Be2 Cd3 S1 Se5 Zn1 (P3m1) | PBE | electron effective mass 0.12 m_e
Ag1 Al3 Cu1 (P3m1), -1.6% equibiaxial strain in (0001) | PET-OMat-S (machine-learned potential) | energy relative to the unstrained cell 4.398 meV/atom | mean in-plane stress, positive in tension -2.695 GPa
Co1 Ni3 Si8 (C2/m), +1.5% [010] uniaxial strain | PET-MAD-S 1.6 (machine-learned potential) | volume 12.8 Å³/atom
CaF2-type PtGa$_{2}$ | PBE | bulk modulus 110 GPa
Ge1 Si2 (Cm), +0.75% [001] uniaxial strain | PBE | lattice constant a 14.58 Å | lattice constant b 3.918 Å | lattice constant c 9.447 Å | density 3.300 g/cm³ | mean distance to the nearest neighbour 2.392 Å | shortest distance from Si to its first shell of neighbours 2.364 Å
BaCaZr2O6 (P4/mmm) | PBE (remark: doubtful: it includes the strain energy of another functional's geometry) | energy relative to the Amm2 structure 13.74 meV/atom
zirconium disulfide (P$\bar{3}$m1) | PBE+D3(BJ) (remark: without LO-TO splitting) | highest zone-center phonon 324 cm-1 [experiment: highest zone-centre phonon = 335 cm⁻¹ (Raman at room temperature)]
Al1 As4 Ga5 P2 (R3) | PBEsol | electron effective mass 0.10 m_e
Al1 As4 B3 (Imm2) | PBE+D3(BJ) (remark: without LO-TO splitting) | highest zone-center phonon 890 cm-1
Fe1 Ni6 Pt1 (P4/mmm) | RPBE | magnetic moment 0.84 μB/atom
Y6InGaN8 (C2/m), +0.8% uniaxial strain along [010] | LDA | hole mass (harmonic mean over directions) 0.662 m_e | energy relative to the unstrained cell 0.575 meV/atom | uniaxial stress, positive in tension 1.852 GPa
cadmium germanium arsenide (Cm) | PBEsol | density 5.404 g/cm³ | mean distance to the nearest neighbour 2.474 Å [experiment: CdGeAs2 (chalcopyrite, I-42d): density = 5.6 g/cm³ (298 K, crystalline)]
Cu3 Na1 S2 (C2/m) | PBE | theoretical smallest direct gap 0.411 eV
L12 PtNi3 (Pm-3m) | PBE | density of states within about 0.2 eV of the Fermi level 1.622 states/eV per atom | spin polarisation near the Fermi level -70.59 % | shear modulus (Hill average) 91.09 GPa | Young's modulus (Hill average) 237.9 GPa | elastic constant C11 281.9 GPa | elastic constant C12 165.0 GPa
goethite (HFeO$_{2}$), +2% equibiaxial strain in (010) | PBE | largest spin moment on one atom 3.680 μB | energy relative to the unstrained cell 3.357 meV/atom | mean in-plane stress, positive in tension 3.260 GPa [experiment: unstrained HFeO2 (goethite, Pnma): ordered moment = 3.8 μB (for Fe)]
As1 Bi1 S6 Sn1 Tl2 (P3) | r2SCAN | volume 27.2 Å³/atom